1. marcasite RuP2, 12 GPa: r2SCAN cell volume per atom 14 Å3/atom; vs expt.: RuP2 (Pnnm) at ambient pressure: volume 14.42 Å³/atom (diffraction)
2. Al3P2As in P3m1, -3.6% uniaxial strain along [0001], other dimensions held: PBE E_strain 13.94 meV atom⁻¹, uniaxial stress (+ tensile, − compressive) -5.807 GPa